compound	symmetry	system	expt.	theory	remark	result
Bi2 Fr9 Sb1	Immm	-	-	PET-MAD-S 1.6 (machine-learned potential)	doubtful: it relaxed to a cell whose proportions differ from the given one's by over 8%	volume 59.5 A^3/atom
Al2 La1 O6 Sc1	Imm2	+1.6% biaxial strain in the (001) plane	-	r²SCAN	-	volume 10.5 A^3/atom
MgGe2	R-3m	-	-	PET-MAD-S 1.6 (machine-learned potential)	-	Voigt–Reuss–Hill shear modulus 31.60 GPa; Young's modulus (Voigt–Reuss–Hill average) 80.55 GPa; stiffness matrix element C11 108.7 GPa; stiffness matrix element C12 26.68 GPa; stiffness matrix element C13 42.43 GPa; stiffness matrix element C33 95.39 GPa
Fr2PtF5	P4/mmm	-	-	PET-MAD-S 1.6 (machine-learned potential)	-	volume 22.5 A^3/atom
C₁₈H₁₄N₂S₄	P2₁/c	+1% biaxial strain in the (100) plane, other dimensions held	-	DD-r2SCANH	-	calculated VBM–CBM gap 3.95 eV
hexagonal tantalum diboride	-	-	-	GGA-PBEsol	-	lowest optical-branch frequency at the BZ center (negative for an imaginary mode) 420.0 cm-1
TiFe3Tl2	P4/mmm	-	-	BLYP	doubtful	calculated VBM–CBM gap 0.00 eV
xenon	Im3̄m	+1.2% shear strain between [001] and [110]	unstrained Xe (solid, Fm-3m): band gap = 9.28 eV (exciton absorption spectrum)	DSH	-	calculated min. direct gap 10.28 eV
Au1 Ca1 Ge1 Na1 S4	C2	-1.5% biaxial strain in the (010) plane	-	GGA-PBEsol	-	calculated min. direct gap 1.485 eV
Br6 C6	P2₁/c	-	-	TPSSh	-	calculated VBM–CBM gap 3.17 eV
C₁₀H₆S₂	P1̄	-	-	r2SCAN+D3(BJ)	-	calculated VBM–CBM gap 2.59 eV
Cs1 Cu1 F3	P4/mbm	-	-	TASK	-	magnetization M 0.00 μB per atom
palmierite-type Ba₃Nb₂O₈	R3̄m	-0.5% biaxial strain in the (0001) plane	unstrained Ba3Nb2O8 (R-3m): volume = 17.29 Å³/atom (diffraction)	GGA-PBEsol	-	volume 16.9 A^3/atom
Cu1 Ge1 Sc1	P6₃/mmc	-	-	r²SCAN	-	calculated VBM–CBM gap 0.00 eV
Co2 Fe4 Mn1 Pd1	Pmmm	-	-	r²SCAN	-	magnetization M 2.37 μB per atom
Nb15 Ti1	Pm3̄m	+2.4% biaxial strain in the (110) plane	-	GGA-PBEsol	-	volume 17.6 A^3/atom
Al3 S4	P4̄3m	-	-	OFR2	-	density of electronic states g(E) within roughly 0.2 eV on either side of the Fermi level 0.330 states/eV per atom; ΔE relative to C2/m 45.10 meV atom⁻¹
Cr1 Cs1 Se2	R3̄m	-	-	DD-PBE0	-	largest local spin magnetic moment μ_spin 3.092 μB
TaCu5Al4	P4/mmm	-	-	r²SCAN	-	volume 13.2 A^3/atom
C₁₆H₁₄IN₃S₂	P1	-	-	r2SCAN+rVV10	-	volume 11.1 A^3/atom
Sb2 Zn1 Zr6	P6̄2m	at 3 GPa	-	r²SCAN	-	density of electronic states g(E) within roughly 0.2 eV on either side of the Fermi level 0.528 states/eV per atom
In1 Pt6	R3̄	-	-	GGA-PBEsol	-	volume 15.8 A^3/atom
Be2Ge	Fm-3m	-	-	GGA-PBEsol	-	density of electronic states g(E) within roughly 0.2 eV on either side of the Fermi level 0.092 states/eV per atom; Voigt–Reuss–Hill shear modulus 53.64 GPa; Young's modulus (Voigt–Reuss–Hill average) 136.0 GPa; stiffness matrix element C11 142.2 GPa; stiffness matrix element C12 75.11 GPa; stiffness matrix element C44 73.52 GPa
CoNi3Ge2	P4mm	on the lattice of PtNi3Ge2	-	WC	-	magnetization M 0.07 μB per atom